compound & space group & system & method & remark & volume per atom [Å³/atom] & experiment \\
\hline
orthorhombic Ti$_{4}$C$_{3}$O & Cmmm, #65 & - & SevenNet-0 (machine-learned potential) & - & 10 & - \\
coesite (silicon(IV) oxide) & - & under biaxial strain of -0.8% in the (010) plane & DFT (r2SCAN) & - & 11 & unstrained SiO2 (C2/c): volume = 11.45 Å³/atom (diffraction) \\
tetragonal Zr$_{3}$GeO$_{8}$ & I-42m, #121 & - & DFT (PBEsol) & - & 11 & volume = 10.91 Å³/atom (diffraction) \\
orthorhombic Ca$_{3}$SnF$_{2}$ & Cmcm, #63 & - & SevenNet-l3i5 (machine-learned potential) & - & 23 & - \\
FeTe & P63/mmc & - & DFT (r2SCAN) & - & 20 & volume = 17.67 Å³/atom (diffraction) \\
cubic Cs$_{3}$PoF & Pm-3m, #221 & - & DFT-LDA & - & 36 & - \\
In2Ge2O7 & Fd-3m & +2.4% uniaxial strain along [110] & hybrid DFT (HSE06) & - & 11 & unstrained In2Ge2O7 (C2/m): volume = 12.73 Å³/atom (300 K, diffraction) \\
tetragonal InGa$_{2}$ & I4/mmm, #139 & - & hybrid DFT (HSE06) & - & 21 & - \\
orthorhombic Zr$_{2}$Ag$_{2}$In$_{3}$Sn & Fmmm, #69 & - & SevenNet-0 (machine-learned potential) & - & 22 & - \\
monoclinic SnV$_{2}$S$_{2}$Se$_{4}$ & C2/m, #12 & - & rVV10 & - & 22 & - \\
Ca4Co3Ir3Pb2 & R-3m & +3% biaxial strain in the (0001) plane & DFT (PBEsol) & - & 19 & - \\
rhombohedral Zr$_{5}$C$_{4}$O & R-3m, #166 & - & DFT (PBEsol) & - & 13 & - \\
hexagonal trifluorosilane & P6$_{3}$, #173 & pressure: 2 GPa & r2SCAN+D3(BJ) & - & 12 & - \\
Pt3ZnPbSb & P1 & - & SevenNet-l3i5 (machine-learned potential) & doubtful: it relaxed to a cell whose proportions differ from the given one's by over 8% & 20 & - \\
monoclinic CrPt$_{5}$ & Pm, #6 & ε_[010] = +1.2%, uniaxial & HSE03 & - & 15 & - \\
Sc2Cu9Ga & P4/mmm & - & HISS & - & 14 & - \\
rhombohedral LiTaS$_{3}$ & R3c, #161 & - & DFT (r2SCAN) & - & 19 & - \\
monoclinic ordered TiS$_{0.8}$Se$_{1.2}$ & C2/m, #12 & ordered C2/m structure with 23% unlike-atom pairs & rev-vdW-DF2 & - & 20 & - \\
tetragonal Zr$_{2}$RuGe$_{2}$ & P4/mbm, #127 & ε_[110] = +1%, uniaxial & hybrid DFT (HSE06) & - & 17 & - \\
monoclinic ordered Ta$_{0.5}$Nb$_{0.5}$Co & P2$_{1}$/m, #11 & - & MACE-MPA-0 (machine-learned potential) & - & 14 & - \\
tetragonal LaBiS & P4/nmm, #129 & - & DFT (PBEsol) & - & 27 & - \\
CuSiP2 & I-42d & - & PET-MAD-S 1.6 (machine-learned potential) & - & 18 & - \\
Y2ZrP3 & P-3m1 & - & MACE-MPA-0 (machine-learned potential) & - & 21 & - \\
orthorhombic C$_{2}$H$_{3}$N$_{5}$O$_{2}$ & P2$_{1}$2$_{1}$2$_{1}$, #19 & - & DFT-LDA & - & 9 & volume = 9.82 Å³/atom (293 K, diffraction) \\